crystal & space group & case & method & remark & computed minimum direct band gap [eV] & lab value \\
\hline
monoclinic ordered In$_{0.5}$Ga$_{0.5}$Y$_{2}$P$_{3}$ & Cm, No. 8 & - & r2SCAN & doubtful: the gap is so narrow that the bands may be crossed or inverted & 0.107 & - \\
tetragonal ordered AgIn$_{0.5}$Ga$_{0.5}$Se$_{2}$ & I-4, No. 82 & in the unit cell of Ag$_{2}$InGaS$_{4}$ & PBEsol & - & 0.360 & unstrained AgIn0.5Ga0.5Se2 (alloy, I-42d): band gap 1.4 eV (optical transmission edge) \\
CsLiI2 & P4/nmm & - & GW (G₀W₀@r²SCAN) & - & 6.123 & - \\
HgZn4SSe4 & R3m & +0.5% biaxial strain in the (10-10) plane & r2SCAN & - & 0.644 & - \\
galena (PbS) & Fm-3m & +1% biaxial strain in the (111) plane & mTASK & - & 1.456 & unstrained PbS (rocksalt, Fm-3m): smallest direct gap 0.41 eV (300 K) \\
triclinic Na$_{2}$LiInBr$_{2}$Cl$_{4}$ & P1, No. 1 & uniaxial strain ∥ [100]: -0.8% & r²SCAN+D3(BJ)-ATM & - & 3.969 & - \\
NaCl-type gallium nitride & - & - & PBEsol & - & 2.790 & GaN (P63mc): band gap 3.4 eV (bulk) \\
trigonal MgCd$_{3}$Hg$_{2}$S$_{6}$ & P3m1, No. 156 & - & AM05 & - & 0.481 & - \\
tetragonal ordered Cd$_{0.2}$Zn$_{0.8}$S$_{0.2}$Te$_{0.8}$ & I-4, No. 82 & - & PBEsol & - & 1.120 & - \\
tetragonal Hf$_{2}$TiSiO$_{8}$ & I-4m2, No. 119 & external pressure of 9 GPa & DD-r²SCANH & - & 6.704 & - \\
BaHfV2O8 & P-3m1 & +1% biaxial strain in the (10-10) plane & TPSSh & - & 4.103 & - \\
cubic VFe$_{2}$Al & Fm-3m, No. 225 & - & r2SCAN & - & 0.480 & - \\
monoclinic LaLuSi$_{2}$O$_{7}$ & C2, No. 5 & in the unit cell of YLuSi$_{2}$O$_{7}$ & LDA & - & 4.765 & - \\
orthorhombic ordered PbS$_{0.25}$Se$_{0.25}$Te$_{0.5}$ & Pmm2, No. 25 & - & LC-ωPBE & - & 4.557 & - \\
tetragonal AcCuOTe & P4/nmm, No. 129 & - & HSE06 & - & 2.196 & - \\
trigonal MgZn$_{5}$S$_{4}$Se$_{2}$ & P3m1, No. 156 & (0001)-plane biaxial strain: +1% & HSE06 & - & 2.764 & - \\